DFT results

PBE+D4 run on CuAgCl2 (P-4m2), external pressure of 4 GPa (remark: without LO-TO splitting) finished: highest zone-center phonon frequency = 281 cm-1
MACE-MPA-0 (machine-learned potential) run on LiAg3Al4O8 (C2) (remark: without LO-TO splitting) finished: highest zone-center phonon frequency = 823 cm-1
PET-OMat-S (machine-learned potential) run on ZrS2, sheet, on the lattice of TiS2 (remark: without LO-TO splitting) finished: highest zone-center phonon frequency = 383 cm-1
SevenNet-0 (machine-learned potential) run on YYbAl2O6 (P-3m1) (remark: without LO-TO splitting) finished: highest zone-center phonon frequency = 764 cm-1
Stillinger-Weber (force field) run on ordered ZnSe0.5Te0.5 (P3m1), under biaxial strain of -0.5% in the (11-20) plane (remark: without LO-TO splitting) finished: highest zone-center phonon frequency = 316 cm-1
LDA run on SnSbBr (P3m1) (remark: without LO-TO splitting) finished: highest zone-center phonon frequency = 171 cm-1
SevenNet-l3i5 (machine-learned potential) run on Sb2SeTe2, sheet, +1% equibiaxial in-plane strain (remark: without LO-TO splitting) finished: highest zone-center phonon frequency = 172 cm-1
PBEsol run on LiCaAgAl (F-43m) (remark: without LO-TO splitting) finished: highest zone-center phonon frequency = 313 cm-1
PBEsol run on sodium chloride (NaCl) (remark: without LO-TO splitting) finished: highest zone-center phonon frequency = 169 cm-1; vs experiment: NaCl (Fm-3m): highest zone-centre phonon = 164 cm⁻¹ (film, far-infrared transmission)
optB88-vdW run on niobium phosphide (NbP) (P-6m2), under biaxial strain of -2.25% in the (10-10) plane (remark: without LO-TO splitting) finished: highest zone-center phonon frequency = 379 cm-1; vs experiment: unstrained NbP (I41md): highest zone-centre phonon = 391 cm⁻¹ (single crystal, Raman at room temperature)
PBE+D3(BJ) run on bismuth telluride (Bi2Te3), sheet (remark: without LO-TO splitting) finished: highest zone-center phonon frequency = 151 cm-1
PBE+D3(BJ) run on ordered Sb2S1.5Te1.5 (C2/m) (remark: without LO-TO splitting) finished: highest zone-center phonon frequency = 246 cm-1
MACE-MPA-0 (machine-learned potential) run on gallium nitride (GaN) (remark: without LO-TO splitting) finished: highest zone-center phonon frequency = 652 cm-1; vs experiment: highest zone-centre phonon = 692 cm⁻¹ (300 K, inelastic x-ray scattering)
PET-OMAD-S (machine-learned potential) run on Na3AsSe4 (I-43m) (remark: without LO-TO splitting) finished: highest zone-center phonon frequency = 273 cm-1
PET-OMAD-S (machine-learned potential) run on rutile zinc fluoride, +2.4% biaxial (001) strain at constant perpendicular cell length (remark: without LO-TO splitting) finished: highest zone-center phonon frequency = 465 cm-1; vs experiment: unstrained ZnF2 (rutile, P42/mnm): highest zone-centre phonon = 522 cm⁻¹ (single crystal, B2g mode)
PBEsol run on MnPtSb (F-43m) (remark: without LO-TO splitting) finished: highest zone-center phonon frequency = 177 cm-1
PET-OMat-S (machine-learned potential) run on WC-type tantalum nitride, +2.4% axial strain in the [0001] direction (remark: without LO-TO splitting) finished: highest zone-center phonon frequency = 498 cm-1
PET-MAD-S 1.6 (machine-learned potential) run on ordered Ti0.5Zr0.5N (P4/mmm), external pressure of 8 GPa (remark: without LO-TO splitting) finished: highest zone-center phonon frequency = 571 cm-1
SevenNet-l3i5 (machine-learned potential) run on Cd4Ga2O7 (P6_3/mmc) (remark: without LO-TO splitting) finished: highest zone-center phonon frequency = 538 cm-1
CHGNet 0.3.0 (machine-learned potential) run on hcp cadmium (P6_3/mmc), under biaxial strain of -1.5% in the (10-10) plane (remark: without LO-TO splitting) finished: highest zone-center phonon frequency = 48 cm-1
PBE run on silver copper sulfide (AgCuS) (Cmcm), under biaxial strain of -3.6% in the (010) plane (remark: without LO-TO splitting) finished: highest zone-center phonon frequency = 299 cm-1
EAM (force field) run on Ag2CuAl9 (P4/mmm) (remark: without LO-TO splitting) finished: highest zone-center phonon frequency = 283 cm-1
rev-vdW-DF2 run on aluminum monoselenide (AlSe) (C2/m) (remark: without LO-TO splitting) finished: highest zone-center phonon frequency = 448 cm-1
MACE-MPA-0 (machine-learned potential) run on TaNb2MoCo8 (R3m) (remark: without LO-TO splitting) finished: highest zone-center phonon frequency = 319 cm-1
PBEsol run on Cu2S (P43212) (remark: without LO-TO splitting) finished: highest zone-center phonon frequency = 341 cm-1
PBE run on Cd2HgSe3 (I-4m2) (remark: without LO-TO splitting) finished: highest zone-center phonon frequency = 187 cm-1
PBE run on sodium peroxide (NaO) (P-62m) (remark: without LO-TO splitting) finished: highest zone-center phonon frequency = 828 cm-1; vs experiment: highest zone-centre phonon = 793 cm⁻¹ (powder, Raman spectroscopy)
PBEsol run on Ga2AlAs3 (P3m1), +2.4% biaxial (0001) strain at constant perpendicular cell length (remark: without LO-TO splitting) finished: highest zone-center phonon frequency = 349 cm-1
PBEsol run on RuNiAl2 (P4/mmm), -1% uniaxial strain along [100] (remark: without LO-TO splitting) finished: highest zone-center phonon frequency = 385 cm-1
SevenNet-l3i5 (machine-learned potential) run on Cu2InAlO4 (C2/m) (remark: without LO-TO splitting) finished: highest zone-center phonon frequency = 699 cm-1
EAM (force field) run on ordered W0.5Mo0.5 (Cmmm), under biaxial strain of +3% in the (010) plane (remark: without LO-TO splitting) finished: highest zone-center phonon frequency = 245 cm-1
MACE-MPA-0 (machine-learned potential) run on indium(III) telluride (In2Te3), sheet (remark: without LO-TO splitting) finished: highest zone-center phonon frequency = 128 cm-1